Calculated properties

formula & space group & case & method & remark & result & observed \\
\hline
Ta2Zr4C3 & P3m1 & - & DFT-r2SCAN & - & average volume per atom 16 Å³/atom & - \\
copper indium telluride & R3m & - & PET-OMAD-S (machine-learned potential) & - & formation energy from the elements -0.2 eV per atom & CuInTe2 (I-42d): formation enthalpy -107.1 kJ/mol, or -0.2775 eV/atom \\
InRbS4Y2 & P-6m2 & ε_biax = +1% in the (11-20) plane & DFT-r2SCAN & - & average volume per atom 27 Å³/atom & - \\
Be2CdTe6Zn3 & P3m1 & applied [1-100]–[11-20] shear of +1.5% & DFT-HSE06 & - & calculated E_g 2.2 eV & - \\
NaCl-type scandium monosulfide & - & +1.2% uniaxial deformation along [110] & DFT-HSE06 & - & minimum optical phonon frequency ω_min at the Γ point (imaginary modes negative) 322.6 cm-1 & - \\
Au2Mg2Y & I4/mmm & - & optB88-vdW & - & formation energy from the elements -0.7 eV per atom & - \\
Al2C & P-3m1 & on the lattice of Al2B & PET-OMat-S (machine-learned potential) & without LO-TO splitting & highest Γ-point phonon frequency 594 cm-1 & - \\
InAl4AsSb4 & R3m & - & PET-OMat-S (machine-learned potential) & - & VRH shear modulus G 26.26 GPa; Hill-averaged Young's modulus 66.63 GPa; elastic constant C11 85.92 GPa; elastic constant C12 29.95 GPa; elastic constant C13 25.90 GPa; elastic constant C33 96.91 GPa & - \\
BaPdSi3 & I4mm & - & DFT-r2SCAN & - & DOS within ~0.2 eV of E_F 0.366 states/eV per atom; direction-averaged Drude plasma frequency 4.970 eV; bare in-plane plasma frequency ω_p,ab 5.503 eV; ω_p ∥ c 3.679 eV; direction-averaged ρλ 15.61 10⁻¹⁶ Ω m²; (ρλ)_ab 13.31 10⁻¹⁶ Ω m² & - \\
BaPbHgO2Br2 & Cm & - & r2SCAN+rVV10 & doubtful & direction-averaged hole mass m_h (harmonic mean) 2.786 m₀ & - \\
PbSi3Ge4 & R3m & - & DFT-r2SCAN & doubtful; metallic, and in good metals electrons carry most of the heat; the lattice part leaves out scattering by electrons, so may be too high & c-axis phonon thermal conductivity κ_ph at T = 300 K 3.425 W/m-K & - \\
As3Ba4K4P & P-43m & - & PBEsol+D3(BJ) & - & calculated E_g 0.9 eV & - \\
tin selenide & Fmm2 & - & DFT (LDA) & doubtful & average volume per atom 27 Å³/atom & SnSe (Fm-3m): volume 27.27 Å³/atom (diffraction) \\
TaVZr2 & R-3m & - & DFT-HSE06 & not the ground state; doubtful: the cells may be in different spin or electronic states, so their differences needn't come from the stated change & average volume per atom 20 Å³/atom & - \\
Mo5Ta & Cmmm & - & DFT-r2SCAN & - & longest Mo–X distance (X = first-shell neighbor) 2.762 Å & - \\
HfVI6 & C2/m & +1.5% biaxial strain in the (0001) plane & mBEEF & - & net spin moment 0.0 μ_B/atom & - \\
FeGe3Se2Te2 & Cm & - & PET-OMat-S (machine-learned potential) & not the ground state; without LO-TO splitting & highest Γ-point phonon frequency 181 cm-1 & - \\
HfInNiRh & F-43m & - & DFT-HSE06 & - & calculated E_g 0.0 eV & - \\
Mo2S8TiW & P-6m2 & - & r2SCAN+D3(BJ) & - & average volume per atom 18 Å³/atom & - \\
Ag2GeS2Se & Cmc2_1 & - & DFT-PBEsol & - & average volume per atom 23 Å³/atom & - \\
AgCu2Ir & P2/m & - & DFT-HSE06 & - & calculated E_g 0.0 eV & - \\
Hf2Mg3Pd3TiZr3 & Cmm2 & - & r2SCAN+SOC & - & average volume per atom 19 Å³/atom & - \\
InPS & P21/m & - & DFT-PBEsol & - & average volume per atom 20 Å³/atom & - \\
MgNiP & P4/nmm & - & DFT-PBEsol & - & formation energy from the elements -0.6 eV per atom & - \\